hexagonal ordered W0.5Mo0.5S2 (P-6m2), +2% uniaxial strain along [1-100], other dimensions held; PBE+D3(BJ); calculated band gap 0.80 eV; vs observed: unstrained W0.5Mo0.5S2 (alloy, P63/mmc): band gap 1.4 eV (photoluminescence at ambient conditions)
HfN (P63/mmc); r2SCAN (remark: doubtful); mean Fermi velocity 5.163 10⁵ m/s